Computed values

Calculations on neutral antisite C on the N sublattice in Hf2CN [R-3m] (28-site supercell, all Δμ = 0 relative to the elemental phases) with DFT-PBE yield a defect formation enthalpy ΔH_f of 1.49 eV.
Calculations on the (100) face of Ba-Sn compound BaSn [Cmcm] (film thickness 10.7 Å) with WC (remark: doubtful: it includes the strain energy of another functional's geometry) yield a surface energy per unit area of 0.74 J m-2.
Calculations on the (100) surface of MgNiF4 [Cmmm] (6.6 Å film) with DFT-PBEsol yield a total magnetic moment per atom of 0.33 μB/atom.
Calculations on the neutral In self-interstitial in InGaTe2 (indium gallium telluride) [R-3m] (28-site supercell, all Δμ = 0 relative to the elemental phases) with MS2 (remark: doubtful: it includes the strain energy of another functional's geometry) yield a defect formation enthalpy ΔH_f of 1.71 eV.
With r2SCAN+D3(BJ), we obtain for As substituting for Se (next to 3 Hf) in HfZrSe2Te2 [P3m1] (1 in 8) an a-axis length of 3.861 Å, a cell parameter along the c axis of 12.95 Å, a ⟨d_NN⟩ (dopant site, 3-fold coordination) of 2.615 Å and a relative change in mean atomic volume of -1.099 %.
As measured, TiO2 (phase not stated) has a density of 4.2 g/cm³ (300 K). With DFT-PBEsol, we obtain for TiO2 (titanium oxide) [I-42d] an a-axis length of 5.900 Å, a cell parameter along the c axis of 8.344 Å, a mass per unit volume of 1.826 g/cm³, a mean nearest-neighbour (NN) spacing of 1.806 Å and a mean nearest-neighbour (NN) distance of titanium for a coordination number of 4 of 1.806 Å.
With DFT (LDA), we obtain for the (110) face of NbAs (niobium arsenide) [I41md] (film thickness 3.6 Å) a work function φ of 4.55 eV.
With MACE-MPA-0 (machine-learned potential), we obtain for a Bi-for-Se substitution in Mg4SSeTe2 [Pm] (1 out of 4) a substitutional energy of 2.71 eV.
Calculations on TaWO3 (tantalum tungsten oxide) [Cm] with revTPSS (remark: doubtful: it includes the strain energy of another functional's geometry) yield a formation energy of -1.78 eV per atom.
With DFT-PBE, we obtain for the (100) face of D022 Al3V (film thickness 9.4 Å) a DOS near E_F (about ±0.2 eV) of 0.643 states/eV per atom.
With PET-MAD-S 1.6+D3(BJ) (machine-learned potential), we obtain for Rb2B2SeS5 [P21] a polycrystalline transverse sound velocity of 1.862 km/s and a Debye temperature (elastic) of 216.9 K.
Calculations on ZrTiTa12 [R-3] with EAM (force field) yield a V/N of 18.3 Å³ per atom.
Calculations on a P-for-Ge substitution in Pb2CGe [P-4m2] (dopant: P, 25%) with PBE+D3(BJ) yield a DOS near E_F (about ±0.4 eV) of 0.297 states/eV per atom.
With DFT (r2SCAN), we obtain for Sr2TiPbO6 (strontium titanium lead oxide) [P4mm] a V/N of 13.8 Å³ per atom.
With rev-vdW-DF2, we obtain for the (100) surface of Pd2GeSi [Pmn21] (6.9 Å film) a work function φ of 4.70 eV.
With DFT-PBEsol, we obtain for Sc3Al2N5 [C2/m] a hole effective mass (harmonic mean over directions) of 0.419 m₀, a shear modulus (VRH average) of 159.2 GPa, a polycrystalline Young's modulus (Hill) of 386.0 GPa and a highest Γ-point phonon frequency of the simulation cell of 678.0 cm-1.
Calculations on GaAl3P2As2 [Fmm2] with DFT (LDA) yield a formation energy of -0.51 eV per atom.
With DFT-PBEsol, we obtain for a neutral missing O atom (site 1 of 5) in LaAs3O9 [C2221] (26 atoms per supercell) an average outward relaxation of the first-neighbor shell around the defect of -0.271 Å and a displacement d_max of the most displaced host atom of 0.585 Å.
In experiments on SnSeS (alloy, P-3m1), the band gap is 1.59 eV (nanostructure, diffuse reflectance). With HSE06@PBE, we obtain for the (110) surface of SnSeS [Imma] (8.1 Å film) a theoretical band gap of 1.42 eV.
Calculations on a Pb-for-Ga substitution in Nb-Al-Ga compound Nb6AlGa [Pm-3] (1 out of 4) with DFT (r2SCAN) yield a DOS near E_F (about ±0.4 eV) of 1.151 states/eV per atom.
Calculations on a B-for-C substitution (site 5 of 5) in Ta2Si3C5 [P3m1] (dopant: B, 20%) with DFT-PBE yield an a-axis length of 3.209 Å, a cell parameter along the c axis of 13.83 Å, a ⟨d_NN⟩ (dopant site, 4-fold coordination) of 2.103 Å and a relative change in mean atomic volume of 2.796 %.
Calculations on P substituting for C in Hf4C3N [Pm-3m] (1 in 12) with DFT-PBEsol yield a DOS near E_F (about ±0.4 eV) of 0.200 states/eV per atom.
Calculations on In8Sb7As [Fmm2] with PBEsol+D3 yield a V/N of 33.6 Å³ per atom.
With DFT-PBE, we obtain for a neutral H interstitial in Bi2VAsO8 [C2] (24-atom cell, from the pure elements) a defect formation enthalpy ΔH_f of 0.56 eV.
Calculations on a neutral missing Al atom in Ru-Ni-Al compound RuNiAl2 [P4/mmm] (32-site supercell, all Δμ = 0 relative to the elemental phases) with DFT-PBE (remark: doubtful: it includes the strain energy of another functional's geometry) yield a defect formation enthalpy ΔH_f of 3.42 eV.
With optB88-vdW, we obtain for a neutral missing N atom (site 2 of 8) in GeSi5N8 [Pm] (28 atoms per supercell) a total magnetic moment per cell of 1 μ_B and a largest single-site spin moment (m_max) of 0.213 μ_B.
With DFT-PBE, we obtain for a neutral missing Si atom (site 2 of 2) in ZnMgSi2N4 [Pc] (32 atoms per supercell) (remark: doubtful: the moment doesn't fit the electron count, so bands are partly filled on this k-mesh) a total magnetic moment per cell of 2.791 μ_B and a largest single-site spin moment (m_max) of 0.489 μ_B.
With DFT-PBEsol, we obtain for CSi5 [C2/m] a formation energy of 0.28 eV per atom.
Calculations on an O-for-F substitution in matlockite-type BaFCl (dopant: O, 12.5%) with HSE06@PBE yield a theoretical widest band gap in the vicinity of the Fermi level of 3.731 eV, a theoretical HOMO-LUMO energy gap ΔE_HL of 2.850 eV, a total magnetic moment per cell of 1 μ_B and a largest single-site spin moment (m_max) of 0.468 μ_B.
With DFT (r2SCAN), we obtain for a neutral missing Ba atom in Ba2ZrSnO6 (barium zirconium tin oxide) [P4/mmm] (30 atoms per supercell) an average outward relaxation of the first-neighbor shell around the defect of 0.095 Å and a displacement d_max of the most displaced host atom of 0.118 Å.
Calculations on the (010) face of Ga3InAs3Sb [Cm] (film thickness 6.2 Å) with DFT-PBEsol yield a mean nearest-neighbour (NN) spacing of 2.497 Å, a distance between the top and bottom atomic planes of the slab of 4.902 Å and a smallest interatomic separation of 2.415 Å.
Calculations on Ga3Al3As3Bi2Sb [Cm] with DFT-PBE yield a min. optical phonon freq. at Γ (imag. as negative) of 48.34 cm-1.